First-principles data

| Formula | Space group | Case | Functional | Remark | Result | measured |
|---|---|---|---|---|---|---|
| TaNbMn2Ni4 | P4/mmm | +0.5% uniaxial strain along [001] | PBEsol | - | volume 12.2 Å³ per atom | - |
| Fe1 K1 Se2 | C2/c, no. 15 | +0.75% equibiaxial strain in (001) | r2SCAN | - | lattice constant a 7.403 Å; lattice constant b 11.86 Å; lattice constant c 5.649 Å; density 3.701 g/cm³; mean distance to the nearest neighbour 2.621 Å; shortest distance from K to its first shell of neighbours 3.416 Å | - |
| C4H12Br4FeN | F-43m, no. 216 | - | HSE06+D3 | - | volume 15.5 Å³ per atom | - |
| Al6 Nb1 Ta1 | Cmmm, no. 65 | - | PET-OMAD-S (machine-learned potential) | - | transverse speed of sound in a polycrystal 3.859 km/s; elastic Debye temperature 508.1 K | - |
| Co16 Fe1 Ru1 | C2/m, no. 12 | - | HISS | - | net moment 2.00 μB per atom | - |
| In1 Mg1 | C2/m, no. 12 | - | r2SCAN | - | volume 23.1 Å³ per atom | In1 Mg1 (P4/mmm): volume 23.03 Å³/atom (diffraction) |
| lithium orthovanadate (Li3VO4) | C2/m, no. 12 | same cell size and shape as Li3NbO4 | GW (G0W0@r²SCAN) | - | computed band gap 2.67 eV | unstrained Li3VO4 (Pmn21): optical gap 3.87 eV (single crystal, UV-visible transmission edge) |
| Fe7 Pd9 | I4/mmm, no. 139 | - | PBEsol | not the ground state | net moment 0.24 μB per atom | - |
| La2 Mg1 Te4 | R-3m, no. 166 | - | optB88-vdW | - | energy of formation -1.32 eV per atom | - |
| Ag1 F3 Li2 | P-3m1, no. 164 | at p = 4.5 GPa | EV93 | - | onset of strong absorption (10 per μm) 4.232 eV; reflectance at 589 nm 7.325 %; refractive index at 589 nm 1.742; extinction coefficient at 589 nm 0.000; refractive index at 193 nm 1.587; extinction coefficient at 193 nm 0.714 | - |
| Mn4GaSi3 | R3 | - | SevenNet-l3i5 (machine-learned potential) | - | lowest optical phonon at the zone centre (negative if imaginary) 112.9 cm⁻¹ | - |
| Co6Mg3Al2Si | Immm | at 1.5 GPa | AM05 | - | density of states within about 0.4 eV of the Fermi level 0.679 states/eV per atom | - |
| Ag3 Au1 Ti3 | Cmcm, no. 63 | ordered, space group Cmcm, 44% unlike pairs | PBEsol | - | density 9.607 g/cm³; mean distance to the nearest neighbour 2.738 Å; lattice constant a 4.688 Å; lattice constant b 20.90 Å; lattice constant c 4.687 Å | - |
| FeCoNi2B4 | Pm | -3% uniaxial strain along [100] | PBEsol | - | volume 7.6 Å³ per atom | - |
| N1 Rh1 Sr2 Zn1 | P4/mmm, no. 123 | - | WC | - | density of states within about 0.2 eV of the Fermi level 0.414 states/eV per atom; shear modulus (Hill average) 41.17 GPa; Young's modulus (Hill average) 105.8 GPa; elastic constant C11 137.5 GPa; elastic constant C12 21.76 GPa; elastic constant C13 44.71 GPa | - |
| double perovskite strontium aluminum tantalate | - | - | HSE06 | - | volume 11.8 Å³ per atom | - |
| Mg1 Mo2 O8 Zn1 | P2, no. 3 | - | HSE06@PBE | - | computed band gap 4.21 eV | - |
| La2Ni3MnGa4 | P-4m2 | - | PBEsol | - | energy of formation -0.47 eV per atom | - |
| C22H32Se4 | P-1 | - | PBEsol+D3(BJ) | doubtful: it includes the strain energy of another functional's geometry | energy of formation -0.04 eV per atom | - |
| Ca2Zn4AlSi3 | C222 | - | r2SCAN | - | lowest optical phonon at the zone centre (negative if imaginary) 49.66 cm⁻¹ | - |
| Hf2NbNi4Ge4 | Immm | - | MACE-MPA-0 (machine-learned potential) | - | volume 14.7 Å³ per atom | - |
| cyclohexasulfur (sulfur) | - | -1.5% equibiaxial strain in (11-20) | HSE06+D3 | - | density 2.097 g/cm³; mean distance to the nearest neighbour 2.043 Å; shortest distance from S to its first shell of neighbours 2.043 Å; longest distance from S to its first shell of neighbours 2.045 Å | unstrained S (epsilon rhombohedral (S6 rings), R-3): density 2.14 g/cm³ |
| H4 Sr1 Ti1 | R-3m, no. 166 | - | RPA@r²SCAN | doubtful: it includes the strain energy of another functional's geometry | energy of formation -0.33 eV per atom | - |
| Hf1 S3 Se1 Ti1 | Pm, no. 6 | +1% equibiaxial strain in (100) | rev-vdW-DF2 | - | energy relative to the unstrained cell 1.763 meV/atom; mean in-plane stress, positive in tension 1.504 GPa | - |
| C5H9NO6S | P-1, no. 2 | - | HSE06+D3 | - | lattice constant a 5.650 Å; lattice constant b 8.931 Å; lattice constant c 9.620 Å; density 1.643 g/cm³; mean distance to the nearest neighbour 1.135 Å; shortest distance from H to its first shell of neighbours 1.016 Å | a = 5.666, b = 9.015, c = 9.775 Å (295 K, X-ray diffraction, on the paper's own axes) |
| Pt1 Se6 Ti1 V1 | Cm, no. 8 | - | r²SCAN+D3(BJ) | - | volume 21.4 Å³ per atom | - |
| C7H7FN2S | P-1 | at 2 GPa | HSEsol | - | computed smallest direct gap 4.297 eV; hole mass (harmonic mean over directions) 2.733 m_e | - |
| Ga2 Mg2 S5 | P-3m1, no. 164 | -1% equibiaxial strain in (0001) | HSE06+D3 | - | strain normal to the (0001) plane 0.431 % | - |
| V2Ta3Nb2C7 | R3m | +0.8% uniaxial strain along [0001] | r2SCAN | - | volume 10.6 Å³ per atom | - |
| In2 O6 Pb3 | I4/mmm, no. 139 | - | AM05 | - | hole mass (harmonic mean over directions) 1.266 m_e | - |
| Au1 Cu2 Li1 | I-4m2, no. 119 | +1.6% equibiaxial strain in (110) | HSE06 | - | computed band gap 0.00 eV | - |
| Co3 Ni4 Ru1 Si4 | Cm, no. 8 | - | r2SCAN | - | energy of formation -0.44 eV per atom | - |